Simulation summary

crystal & space group & case & experiment & theory & volume [Å³ per atom] \\
\hline
stibnite Sb$_{2}$S$_{3}$ & - & (001) in-plane biaxial strain of +1.5% & unstrained Sb2S3 (Pnma): volume = 24.37 Å³/atom (diffraction) & PET-OMat-S+D3(BJ) (machine-learned potential) & 23.8 \\
Nb8TeS3 & I4mm & - & - & rVV10 & 19.6 \\
InHg$_{2}$AgS$_{4}$ & I-42m, tetragonal & - & - & GGA-PBEsol & 24.6 \\
Cd$_{2}$SbAsBr$_{2}$ & Pm, monoclinic & - & - & rVV10 & 30.3 \\
Cr$_{7}$Ta & I4/mmm, tetragonal & - & - & r2SCAN-L & 12.2 \\
AsTaO4 & Pnc2 & - & - & r2SCAN meta-GGA & 12.7 \\
SnTe$_{2}$ & R-3m, rhombohedral & - & - & HSE06+D3(BJ) & 29.3 \\
KI$_{2}$ & P-1, triclinic & - & - & PET-OMAD-S (machine-learned potential) & 45.8 \\
RhV & Cmmm, orthorhombic & (100) in-plane biaxial strain of +3% & unstrained RhV (P4/mmm): volume = 13.58 Å³/atom (diffraction) & SevenNet-0 (machine-learned potential) & 14.0 \\
GaCu$_{4}$Sc & Cmmm, orthorhombic & - & - & r2SCAN meta-GGA & 14.1 \\
Cu$_{5}$Au$_{3}$ & Cmmm, orthorhombic & pressure: 9 GPa & - & PET-MAD-S 1.6 (machine-learned potential) & 13.1 \\
Mo3W & Pm-3n & - & - & r2SCAN meta-GGA & 16.0 \\